Computed values

Task: estimate the WC result for InAlN2 (space group P3m1) (+1.6% biaxial strain in the (0001) plane).
Answer: cell volume per atom 13.4 Å^3/atom

Task: estimate the MACE-MPA-0 (machine-learned potential) result for Li2TaNbS6 (space group Pmc21).
Answer: cell volume per atom 20.6 Å^3/atom

Q: What does rigid-ion Morse (force field) give for Sr2TiSnO6 (space group I4/m, #87) (-0.5% (001) biaxial strain)?
A: The cell volume per atom is 12.7 Å^3/atom.

Task: estimate the SevenNet-l3i5 (machine-learned potential) result for FeAuGa2 (space group P4/mmm, #123).
Answer: cell volume per atom 14.4 Å^3/atom

Task: estimate the MACE-MPA-0 (machine-learned potential) result for Ta2NbAsO10 (space group Pm, #6) (P = 5 GPa).
Answer: cell volume per atom 13.4 Å^3/atom

Experiment gives unstrained TiAu2 (I4/mmm) a volume of 16.74 Å³/atom (diffraction).
Task: estimate the r²SCAN result for TiAu2 (space group I4/mmm, #139) (+0.8% (001) biaxial strain).
Answer: cell volume per atom 17.0 Å^3/atom

Task: estimate the r²SCAN result for ordered SnS0.5Te0.5 (space group P4/mmm, #123) (P = 1 GPa).
Answer: cell volume per atom 28.2 Å^3/atom

Q: What does EAM (force field) give for AgTaW2 (space group Cmm2, #35)?
A: The cell volume per atom is 17.0 Å^3/atom.

Task: estimate the MACE-MPA-0+D3(BJ) (machine-learned potential) result for InGaSSe (space group P3m1, #156) (-1.2% (0001) biaxial strain).
Answer: cell volume per atom 25.5 Å^3/atom

Q: What does PET-OMAD-S (machine-learned potential) give for TiPdSi2 (space group P21/m) (+2.4% biaxial strain in the (100) plane)?
A: The cell volume per atom is 14.6 Å^3/atom.

Measurements on ZrSi (Cmcm) find a volume of 17.49 Å³/atom (diffraction).
Q: What does LDA give for ZrSi (space group Fm-3m)?
A: The cell volume per atom is 18.6 Å^3/atom.

Q: What does r²SCAN give for ordered InP0.5As0.5 (space group P3m1, #156)?
A: The cell volume per atom is 27.1 Å^3/atom.

Q: What does PET-OMat-S (machine-learned potential) give for CrMoO6 (space group Amm2) (at 6 GPa)?
A: The cell volume per atom is 13.2 Å^3/atom.

Task: estimate the rev-vdW-DF2 result for FeSbS2Te2 (space group P-6m2, #187).
Answer: cell volume per atom 22.3 Å^3/atom

Experiment gives Cu (Fm-3m) at ambient pressure a volume of 11.81 Å³/atom (diffraction).
Q: What does LDA give for copper (space group Fm-3m, #225) (P = 9 GPa)?
A: The cell volume per atom is 10.6 Å^3/atom.

In the lab, GeFe2O4 (Fd-3m) shows a volume of 10.63 Å³/atom (diffraction).
Task: estimate the PBEsol result for GeFe2O4 (space group Fd-3m).
Answer: cell volume per atom 10.4 Å^3/atom

Q: What does PBE give for ZrGe2SiO8 (space group Cmmm, #65)?
A: The cell volume per atom is 10.1 Å^3/atom.

Q: What does PBEsol give for LiPt2Ge (space group Fm-3m, #225)?
A: The cell volume per atom is 13.7 Å^3/atom.

Task: estimate the optB88-vdW result for PdPbBi (space group I4mm).
Answer: cell volume per atom 26.8 Å^3/atom

Experimentally, ZrNCl (R-3m) at ambient pressure has a volume of 17.29 Å³/atom (diffraction).
Q: What does SevenNet-0+D3(BJ) (machine-learned potential) give for zirconium chloronitride (space group R-3m, #166) (P = 4.5 GPa)?
A: The cell volume per atom is 16.3 Å^3/atom.

Task: estimate the MACE-MPA-0+D3(BJ) (machine-learned potential) result for CaPbTi2O6 (space group P4/mmm, #123).
Answer: cell volume per atom 11.9 Å^3/atom

Task: estimate the CHGNet 0.3.0+D3(BJ) (machine-learned potential) result for AuHO (space group Aem2).
Answer: cell volume per atom 12.3 Å^3/atom

Q: What does MACE-MPA-0 (machine-learned potential) give for BAlSb2 (space group R3m, #160) (-1% (0001) biaxial strain)?
A: The cell volume per atom is 23.6 Å^3/atom.

Q: What does MACE-MPA-0 (machine-learned potential) give for ordered Ga0.75Al0.25P (space group P3m1, #156)?
A: The cell volume per atom is 21.0 Å^3/atom.